Crystal, Symmetry, Method, Remark, Result, experimental value
Ca7Ni12MnO32, Cm, hybrid DFT (HSE06), the magnetic order is undecided, maximum local magnetic moment 4.10 Bohr magnetons; magnetisation μ0M 0.10 T, -
Y4AgTe, Pnma, r2SCAN+rVV10, the magnetic order is undecided, "maximum local magnetic moment 0.17 Bohr magnetons; magnetisation μ0M 0.00 T; modulus of the electron spin polarization P(EF) 0.00 %; lowest energy among non-FM spin configurations, referenced to FM -1 meV per magnetic atom", -
Pd3Au2, C2/m, DFT (r2SCAN), the magnetic order is undecided, "maximum local magnetic moment 0.12 Bohr magnetons; magnetisation μ0M 0.05 T; modulus of the electron spin polarization P(EF) 40 %; lowest energy among non-FM spin configurations, referenced to FM 1 meV per magnetic atom", -
SrTi2As2O, P4/mmm, DFT (r2SCAN), -, "maximum local magnetic moment 0.37 Bohr magnetons; magnetisation μ0M 0.00 T; modulus of the electron spin polarization P(EF) 0.00 %; lowest energy among non-FM spin configurations, referenced to FM -16 meV per magnetic atom", -
NaMnAs, P4/nmm, DFT (r2SCAN), -, "maximum local magnetic moment 3.96 Bohr magnetons; magnetisation μ0M 0.00 T; lowest energy among non-FM spin configurations, referenced to FM -461 meV per magnetic atom", "ordered moment = 4.01 μB (powder, for Mn, 14 K, neutron diffraction)"
Bi8PdSi7O28, P1, DFT (r2SCAN), the magnetic order is undecided, "maximum local magnetic moment 0.60 Bohr magnetons; magnetisation μ0M 0.04 T; lowest energy among non-FM spin configurations, referenced to FM 0.0 meV per magnetic atom", -
NdCo2As2, I4/mmm, DFT (r2SCAN), 4f moments left out; the magnetic order is undecided, "maximum local magnetic moment 0.98 Bohr magnetons; magnetisation μ0M 0.26 T; modulus of the electron spin polarization P(EF) 2 %; lowest energy among non-FM spin configurations, referenced to FM 0.0 meV per magnetic atom", -
FeSbO4, I41md, r2SCAN+U, -, "maximum local magnetic moment 4.00 Bohr magnetons; magnetisation μ0M 0.00 T; lowest energy among non-FM spin configurations, referenced to FM -102 meV per magnetic atom", -
Mg24Zn7MnTe32, P-43m, r2SCAN+rVV10, the magnetic order is undecided, "maximum local magnetic moment 4.41 Bohr magnetons; magnetisation μ0M 0.03 T; lowest energy among non-FM spin configurations, referenced to FM 0.0 meV per magnetic atom", -
KCr3S5, C2/m, DFT (r2SCAN), -, "maximum local magnetic moment 2.77 Bohr magnetons; magnetisation μ0M 0.00 T; lowest energy among non-FM spin configurations, referenced to FM -17 meV per magnetic atom", -
Mn3Co4Ga, I4/mmm, DFT (r2SCAN), -, "maximum local magnetic moment 3.12 Bohr magnetons; magnetisation μ0M 1.55 T; modulus of the electron spin polarization P(EF) 72 %; lowest energy among non-FM spin configurations, referenced to FM 92 meV per magnetic atom", -
ScIr2O6, P-31m, DFT (r2SCAN), -, "maximum local magnetic moment 0.62 Bohr magnetons; magnetisation μ0M 0.00 T; modulus of the electron spin polarization P(EF) 0.00 %; lowest energy among non-FM spin configurations, referenced to FM -15 meV per magnetic atom", -
D019 PuGa3, -, DFT (r2SCAN), -, "maximum local magnetic moment 5.00 Bohr magnetons; magnetisation μ0M 0.00 T; modulus of the electron spin polarization P(EF) 0.00 %; lowest energy among non-FM spin configurations, referenced to FM -63 meV per magnetic atom", -
ScFeCo2, Fm-3m, DFT (r2SCAN), -, "maximum local magnetic moment 3.09 Bohr magnetons; magnetisation μ0M 1.11 T; modulus of the electron spin polarization P(EF) 59 %; lowest energy among non-FM spin configurations, referenced to FM 208 meV per magnetic atom", -
Hf4CoAg, P4/mmm, DFT (r2SCAN), the magnetic order is undecided, "maximum local magnetic moment 1.42 Bohr magnetons; magnetisation μ0M 0.00 T; modulus of the electron spin polarization P(EF) 0.00 %; lowest energy among non-FM spin configurations, referenced to FM -3 meV per magnetic atom", -
Ni2FeSbO6, R3, r2SCAN+U, -, "maximum local magnetic moment 3.96 Bohr magnetons; magnetisation μ0M 0.55 T; lowest energy among non-FM spin configurations, referenced to FM -41 meV per magnetic atom", -
Fe3Pd5, Cmmm, DFT (r2SCAN), -, "maximum local magnetic moment 3.44 Bohr magnetons; magnetisation μ0M 1.20 T; modulus of the electron spin polarization P(EF) 56 %; lowest energy among non-FM spin configurations, referenced to FM 24 meV per magnetic atom", -
2H-NbSe2, -, r2SCAN+rVV10, the magnetic order is undecided, "maximum local magnetic moment 0.52 Bohr magnetons; magnetisation μ0M 0.15 T; modulus of the electron spin polarization P(EF) 62 %; lowest energy among non-FM spin configurations, referenced to FM 3 meV per magnetic atom", -
NiAl2Se4, P-3m1, r2SCAN+rVV10, -, "maximum local magnetic moment 1.36 Bohr magnetons; magnetisation μ0M 0.00 T; lowest energy among non-FM spin configurations, referenced to FM -33 meV per magnetic atom", -
PdSi26C27, F-43m, DFT (r2SCAN), the magnetic order is undecided, "maximum local magnetic moment 0.19 Bohr magnetons; magnetisation μ0M 0.00 T; modulus of the electron spin polarization P(EF) 0.00 %; lowest energy among non-FM spin configurations, referenced to FM -4 meV per magnetic atom", -
Ni5Cu7, P-3m1, DFT (r2SCAN), the magnetic order is undecided, "maximum local magnetic moment 0.84 Bohr magnetons; magnetisation μ0M 0.31 T; modulus of the electron spin polarization P(EF) 56 %; lowest energy among non-FM spin configurations, referenced to FM 0.0 meV per magnetic atom", -
Lu8CoGe3O20, P1, DFT (r2SCAN), -, "maximum local magnetic moment 2.95 Bohr magnetons; magnetisation μ0M 0.00 T; lowest energy among non-FM spin configurations, referenced to FM -3 meV per magnetic atom", -
Sc3N2, R-3m, DFT (r2SCAN), -, "maximum local magnetic moment 0.12 Bohr magnetons; magnetisation μ0M 0.00 T; modulus of the electron spin polarization P(EF) 0.00 %; lowest energy among non-FM spin configurations, referenced to FM -37 meV per magnetic atom", -
LaScGe, I4/mmm, DFT (r2SCAN), -, "maximum local magnetic moment 0.26 Bohr magnetons; magnetisation μ0M 0.15 T; modulus of the electron spin polarization P(EF) 62 %; lowest energy among non-FM spin configurations, referenced to FM 10 meV per magnetic atom", -
Co2Si, Amm2, DFT (r2SCAN), -, "maximum local magnetic moment 1.62 Bohr magnetons; magnetisation μ0M 0.80 T; modulus of the electron spin polarization P(EF) 60 %; lowest energy among non-FM spin configurations, referenced to FM 8 meV per magnetic atom", -
MnCo3B4, Pm, DFT (r2SCAN), -, "maximum local magnetic moment 2.19 Bohr magnetons; magnetisation μ0M 0.42 T; modulus of the electron spin polarization P(EF) 64 %; lowest energy among non-FM spin configurations, referenced to FM 12 meV per magnetic atom", "Co0.75Mn0.25B (alloy, Pnma): saturation moment per atom = 0.2646 μB (VSM)"
Sc4S, R-3m, r2SCAN+rVV10, -, "maximum local magnetic moment 0.54 Bohr magnetons; magnetisation μ0M 0.00 T; modulus of the electron spin polarization P(EF) 0.00 %; lowest energy among non-FM spin configurations, referenced to FM -4 meV per magnetic atom", -
ZrTi2Ge, Cmcm, DFT (r2SCAN), -, "maximum local magnetic moment 0.62 Bohr magnetons; magnetisation μ0M 0.00 T; modulus of the electron spin polarization P(EF) 0.00 %; lowest energy among non-FM spin configurations, referenced to FM -13 meV per magnetic atom", -
Mo16FeNi31, Fmm2, DFT (r2SCAN), the magnetic order is undecided, "maximum local magnetic moment 2.40 Bohr magnetons; magnetisation μ0M 0.00 T; modulus of the electron spin polarization P(EF) 0.00 %; lowest energy among non-FM spin configurations, referenced to FM -2 meV per magnetic atom", -
Ce2FeIr3, R-3m, DFT (r2SCAN), -, maximum local magnetic moment 2.95 Bohr magnetons; magnetisation μ0M 0.22 T; modulus of the electron spin polarization P(EF) 12 %, -
Heusler Co2VSi, -, DFT (r2SCAN), -, "maximum local magnetic moment 1.20 Bohr magnetons; magnetisation μ0M 0.78 T; modulus of the electron spin polarization P(EF) 100 %; lowest energy among non-FM spin configurations, referenced to FM 99 meV per magnetic atom", -
Ti5N4, I4/m, DFT (r2SCAN), the magnetic order is undecided, "maximum local magnetic moment 0.15 Bohr magnetons; magnetisation μ0M 0.00 T; modulus of the electron spin polarization P(EF) 0.00 %; lowest energy among non-FM spin configurations, referenced to FM -2.8 meV per magnetic atom", -